Calculated properties

[LDA] Ca3BrCl5 (space group Amm2, no. 38): calculated E_g = 4.5 eV
[HSE06] TiLi2F6 (space group P-31m, no. 162), +3.38% shear strain between [0001] and [1-100]: calculated E_g = 6.9 eV
[PBE0] Sc2O2S (space group C2/c, no. 15): calculated E_g = 4.5 eV
[LDA] MgCd3Se2Te2 (space group Cmm2): calculated E_g = 0.7 eV
[HSE06] ordered AlP0.5Sb0.5 (space group R3m, no. 160): calculated E_g = 1.0 eV
[DSH+SOC] La2Ba2O2S3 (space group C2/m, no. 12): calculated E_g = 3.9 eV
[optB88-vdW] K2TaNbO6 (space group R3): calculated E_g = 4.1 eV [lab value: KTa0.5Nb0.5O3 (alloy): band gap = 3.6 eV]
[ωB97X] SrSbH (space group P2_1/m, no. 11): calculated E_g = 4.6 eV
[HSE06] AlZnTi2 (space group P4/mmm, no. 123): calculated E_g = 0.0 eV
[HSE06] LiSr2AgO4 (space group P4/mmm): calculated E_g = 2.1 eV
[rev-vdW-DF2] ordered In0.6Al0.4P (space group I-4m2, no. 119), -1% biaxial strain in the (001) plane: calculated E_g = 1.2 eV [lab value: In0.6Al0.4P (alloy, P63mc): band gap = 2.23 eV (nanostructure, 300 K, photoluminescence)]
[OFR2] Ni5Cr (space group Cmmm, no. 65), on the lattice of WNi5: calculated E_g = 0.0 eV